| Formula | Space group | observed | Method | Mean atomic volume [Å^3/atom] |
|---|---|---|---|---|
| KBaVS4 | P21/m | - | DFT-PBE | 30.0 |
| Cu1 F6 Mn1 Na2 | P2₁/c | - | DFT-r2SCAN | 12.1 |
| PON (phosphorus oxynitride) | C2/m | - | r2SCAN+rVV10 | 14.6 |
| Sr2NiIrO6 | P21/c | - | DFT-PBE | 12.4 |
| CaAu2 | Imma | volume = 21.88 Å³/atom (diffraction) | DFT-r2SCAN | 22.4 |
| Cr1 Mn1 O7 Sc2 | C2/m | - | r2SCAN+U | 10.1 |
| TiVF6 | Fm-3m | - | DFT-PBE | 15.0 |
| Br7 F3 Nb2 | C2 | - | vdW-DF-cx | 29.1 |
| CaBe2P2 | P-3m1 | - | DFT-PBE | 16.0 |
| Cs1 F6 Fe1 Hg1 | F4̄3m | - | r2SCAN+U | 17.4 |
| Hf3Zr2CoSn3 | P63/mcm | - | DFT-r2SCAN | 20.6 |
| ThOF₂ (thorium oxydifluoride) | Pm | - | DFT-r2SCAN | 15.5 |